HfSiC2 [P3m1] was studied in PBE+SOC, where its mean electron effective mass equals 0.58 m_e.
Within DFT-PBE, La2Mn3Ir3Ge4 [P2/m] is found to have a calculated band gap of 0.00 eV.
Within DFT-r2SCAN, thallium tetrafluoroaluminate (TlAlF4) [P4/mmm] (uniaxial strain ε = -1.5% along [001]) is found to have a calculated band gap of 4.74 eV.
WVS4 [P-6m2] (+1.5% shear strain between [0001] and [11-20]) was studied in PBE+D3(BJ), where its net magnetic moment equals 0.13 μB/atom.
Within AM05, Fe4CoNi5 [P4/mmm] is found to have a net magnetic moment of 1.48 μB/atom.
YInGaN3 [I4mm] was studied in PET-OMat-S (machine-learned potential), where its formation energy equals -0.44 eV/atom.
lithium iodate (LiIO3) [P63] was studied in DFT-PBE (remark: without LO-TO splitting), where its highest zone-center phonon frequency equals 768 cm-1. Experiment gives LiIO3 (P63) a highest zone-centre phonon of 848 cm⁻¹ (single crystal, E1 polar mode, Raman).
Within DFT-r2SCAN, NaBaLaTeO6 [F-43m] is found to have a calculated smallest direct gap of 3.563 eV.
Within AM05, PtLiSi [F-43m] ((001)-plane biaxial strain: +2%) (remark: without LO-TO splitting) is found to have a highest zone-center phonon frequency of 453 cm-1.
Within rev-vdW-DF2, brucite-type H2CoO2 ((0001)-plane biaxial strain: +0.8%) is found to have a spin polarisation near the Fermi level of -99.88 %, a largest spin moment on one atom of 2.613 μB, an energy relative to the unstrained cell of 0.647 meV/atom and a mean in-plane stress, positive in tension of 1.280 GPa.
MoSSe [P-6m2] (under an applied pressure of 2 GPa) was studied in B3LYP, where its calculated smallest direct gap equals 1.819 eV.
Y2Al3BN6 [Cm] was studied in DFT-PBEsol, where its mean distance from the Y site to its 4 nearest neighbours equals 2.218 Å.
Pd [Fm-3m] was studied in DFT-PBEsol, where its density equals 12.12 g/cm³, its mean distance to the nearest neighbour equals 2.743 Å, its lattice constant a equals 3.879 Å and its mean distance from the Pd site to its 12 nearest neighbours equals 2.743 Å. When it is measured, the density is 12.02 g/cm³ (at STP) and a = 3.883 Å (fcc, 293 K).
ordered NiHf0.5Ti0.5O3 [R3] ((0001)-plane biaxial strain: +0.8%) was studied in DFT-r2SCAN, where its largest spin moment on one atom equals 1.665 μB.
Within MACE-MPA-0 (machine-learned potential), Hf3NbN4 [P4/mmm] is found to have an elastic constant C44 of 87.22 GPa, a Poisson's ratio (Hill average) of 0.316, a longitudinal speed of sound in a polycrystal of 6.017 km/s, a transverse speed of sound in a polycrystal of 3.124 km/s and an elastic Debye temperature of 460.8 K.
Be3CdO4 [Pm] was studied in DFT-PBEsol, where its mean distance from the Cd site to its 4 nearest neighbours equals 2.179 Å.
Within PET-MAD-S 1.6+D3(BJ) (machine-learned potential), CaZnAsI [R3m] (remark: doubtful: it relaxed to a cell whose proportions differ from the given one's by over 8%) is found to have a lowest optical phonon at the zone centre (negative if imaginary) of 65.38 cm⁻¹.
rocksalt lead telluride ((111)-plane biaxial strain: +0.8%) was studied in GFN1-xTB (tight binding), where its volume equals 30.3 Å³/atom. As measured, unstrained PbTe (Fm-3m) has a volume of 33.36 Å³/atom (120 K, diffraction).
Within DFT-HSE06, 2H-aluminum phosphide is found to have a calculated smallest direct gap of 3.278 eV. As measured, AlP (zincblende, F-43m) has a smallest direct gap of 3.62 eV (298 K).
Within r2SCAN+D3(BJ), hafnium tetrachloride (HfCl4) [C2/c] is found to have a calculated band gap of 4.25 eV.
A freestanding sheet of Hf2TiS6 (biaxial strain ε∥ = +1.5%) was studied in DFT-PBEsol, where its energy relative to the unstrained cell equals 4.334 meV/atom and its mean in-plane stress, positive in tension equals 1.399 N/m.
Ag3Cu3Pb2 [Pmm2] was studied in TPSS, where its density of states within about 0.2 eV of the Fermi level equals 0.273 states/eV per atom.
Within PET-OMat-S (machine-learned potential), chalcopyrite ZnSiAs2 [I-42d] is found to have a bulk modulus of 67 GPa.
4H-ZnS [P63mc] (+2.4% biaxial strain in the (0001) plane) was studied in DFT-PBE, where its energy relative to the unstrained cell equals 9.488 meV/atom and its mean in-plane stress, positive in tension equals 3.216 GPa.
Within PBE+U, YFeVO4 [P21/m] is found to have a net magnetic moment of 0.00 μB/atom.
RhCo2Ni [P3m1] was studied in DFT-PBE, where its formation energy equals 0.05 eV/atom.
Within DFT-PBEsol, SrGaGeH [P3m1] ((10-10)-plane biaxial strain: -2%) (remark: without LO-TO splitting) is found to have a highest zone-center phonon frequency of 1114 cm-1.
Within PBE+U, sidorenkite (Na3MnCPO7) (uniaxial [001] strain of +2%, laterally clamped) is found to have a largest spin moment on one atom of 4.647 μB.
B4N3Sb [P3m1] was studied in DFT (LDA) (remark: doubtful: it includes the strain energy of another functional's geometry), where its formation energy equals -0.45 eV/atom.
Within DFT-r2SCAN, Lu3InN4 [I4/mmm] is found to have a volume of 13.2 Å³/atom.
Within PET-MAD-S 1.6 (machine-learned potential), rocksalt titanium nitride [Fm-3m] (under +1.5% shear between [001] and [110]) is found to have a lowest optical phonon at the zone centre (negative if imaginary) of 534.2 cm⁻¹.
Within SevenNet-0 (machine-learned potential), InSc3O6 [R3] is found to have a bulk modulus of 164 GPa.